First-principles data

In experiments on CuTi (P4/mmm), the volume is 14.08 Å³/atom (diffraction). According to LDA, tetragonal CuTi (space group P4/mmm, #123) has a cell volume per atom of 13 Å3/atom. At the r2SCAN+rVV10 level, the point defect $\mathrm{Mg_{Na}}$ (6-fold site) in orthorhombic FeNa$_2$O$_4$ (space group Cmcm, #63) (Mg doping level: 25%) shows a total magnetization of the cell of 5 μ_B and a maximum spin magnetic moment on a single atom of 1.731 μ_B. According to r²SCAN, monoclinic W$_2$Nb$_2$S$_7$Se (space group Pm, #6) (remark: doubtful: it includes the strain energy of another functional's geometry) has an E$_f$ of -1.0 eV atom⁻¹. At the EAM (force field) level, a (100)-oriented surface of orthorhombic NiPtFe (space group Imm2, #44) (d$_{slab}$ = 6.7 Å) shows a γ$_{surf}$ of 2.6 J/m².